Simulation summary

GGA-PBE run on SnGe3Se4 in Pm, #6 finished: mh* (harmonic average over directions) = 0.414 m_e
GGA-PBE run on In2TeS in R-3m finished: density = 6.024 g/cm3, ⟨dNN⟩ = 2.947 Å, unit-cell parameter a = 4.245 Å, unit-cell edge length c = 20.63 Å, average nearest-neighbor distance at the 6-coordinate In site = 2.997 Å
r²SCAN run on calcite (CaCO3), at 2 GPa finished: calculated lowest direct bandgap = 5.849 eV
GGA-PBEsol run on NbO2 in Pbcn, #60, on the lattice of TiO2 finished: density of states within about 0.4 eV of the Fermi energy = 0.526 states/eV per atom
PET-OMat-S (machine-learned potential) run on NaS in Pm-3m, #221 finished: structural energy difference relative to the P63/mmc form = 388.1 meV/atom
PBE0@PBE run on ZnCd3Te2Se2 in Cmm2, #35 finished: calculated lowest direct bandgap = 1.919 eV
GGA-PBEsol run on cubic BaZrO3 in Pm-3m, +2.4% biaxial strain in the (110) plane finished: calculated lowest direct bandgap = 3.027 eV; vs measured: unstrained BaZrO3 (cubic perovskite, Pm-3m): smallest direct gap = 5.3 eV (Gamma-Gamma)
GFN1-xTB (tight binding) run on BN in P-6m2, #187, -1.5% uniaxial strain along [11-20] finished: cell volume per atom = 9.2 Å³ per atom; vs measured: unstrained BN (F-43m): volume = 5.91 Å³/atom (diffraction)
rev-vdW-DF2 run on Bi2Pb2Te5 in R3m, #160 finished: cell volume per atom = 35.5 Å³ per atom
PET-OMAD-S (machine-learned potential) run on 2H-CuInO2 in P63/mmc, +2% uniaxial strain along [0001] finished: strain-induced change in total energy = 4.244 meV/atom, applied uniaxial stress (σ > 0 for tension) = 4.924 GPa
GGA-PBEsol run on LiHf in P-6m2, #187 finished: density of states within about 0.2 eV of the Fermi energy = 1.072 states/eV per atom, mean magnitude of the group velocity on the Fermi surface = 3.650 10⁵ m/s
GGA-PBEsol run on SnGeTe2 in Cm finished: minimum first-shell distance around Te = 2.870 Å, longest Te–X distance (X = first-shell neighbor) = 3.210 Å
GGA-PBE run on Nb2Ta4N3 in C2/m, #12 finished: density of states within about 0.2 eV of the Fermi energy = 0.382 states/eV per atom
LDA run on ZnCoO2 in R-3m, #166, started as C2/m finished: density of states within about 0.2 eV of the Fermi energy = 0.663 states/eV per atom, mean magnitude of the group velocity on the Fermi surface = 1.419 10⁵ m/s, spin polarization P close to the Fermi level = -96.96 %, largest local magnetic moment (spin contribution) = 2.514 μ_B
r²SCAN run on Zr2LaNaO6 in I-42m, #121 finished: density = 5.391 g/cm3, ⟨dNN⟩ = 2.182 Å, unit-cell parameter a = 5.701 Å, unit-cell edge length c = 8.346 Å, average nearest-neighbor distance at the 6-coordinate Zr site = 2.091 Å
GGA-PBEsol run on TaNiSi in F-43m, on the lattice of VNiSi finished: minimum optical phonon frequency ω_min at the Γ point (imaginary modes negative) = 289.8 cm⁻¹